First-principles data

rVV10 gives hafnium(IV) sulfide (HfS2) [R-3m] (remark: without LO-TO splitting) a highest-frequency Γ mode without LO–TO splitting of 321 1/cm. When HfS2 (P-3m1) is measured, the highest zone-centre phonon is 336 cm⁻¹ (single crystal, Raman scattering). PBEsol gives NaPbTlBr6 [P312] (remark: without LO-TO splitting) a highest-frequency Γ mode without LO–TO splitting of 142 1/cm. PBEsol predicts that MgZnSSe [R3m] (-1.5% biaxial strain in the (10-10) plane) has a lowest ω_opt(Γ) (< 0 if imaginary) of 35.91 1/cm, a direction-averaged optical dielectric constant of 5.574 and a n∞ (orientational average) of 2.361. BEEF-vdW predicts that Cu2CdPbSTe3 [Cm] has a formation energy from the elements of -0.21 eV/atom. SCAN predicts that scandium orthoniobate (ScNbO4) [C2/m] has a theoretical band gap of 3.69 eV. Experiment gives ScNbO4 (monoclinic wolframite-type, P2/c) a band gap of 4.8 eV (powder, UV-vis diffuse reflectance). PET-MAD-S 1.6 (machine-learned potential) predicts that MgAg6Al [P4/mmm] has a formation energy from the elements of -0.07 eV/atom. vdW-DF predicts that PbGe8Si3 [P3m1] (+1.5% shear strain between [1-100] and [11-20]) has an energy relative to the unstrained structure of 0.504 meV/atom and a shearing stress (τ) of 0.514 GPa. N12-SX predicts that CaMg2Se3 [Immm] (on the lattice of CaMg2S3) has a theoretical band gap of 3.19 eV. HSE06+D3(BJ) predicts that ordered In0.25Ga0.75Te0.5Se0.5 [R3m] (biaxially strained by -0.5% in the (0001) plane) has a theoretical smallest direct gap of 0.927 eV, an energy relative to the unstrained structure of 0.433 meV/atom and an avg. in-plane stress (+ = tension) of -0.519 GPa. SOGGA predicts that Li3CaRu2Ga6 [R3m] has a formation energy from the elements of -0.32 eV/atom. SG4 predicts that B2 CoGa has an atomic volume of 11.5 Å3/atom. Experiment gives it a volume of 11.92 Å³/atom (diffraction). HSE06 predicts that CuAgCdSiS2Te2 [C2] has a calculated density of 5.201 g/cm^3, a mean NN distance of 2.387 Å, a lattice parameter a of 8.271 Å, a lattice parameter b of 11.43 Å, a unit cell dimension c of 5.867 Å and an angle between the a and c axes of the conventional cell of 133.4 °.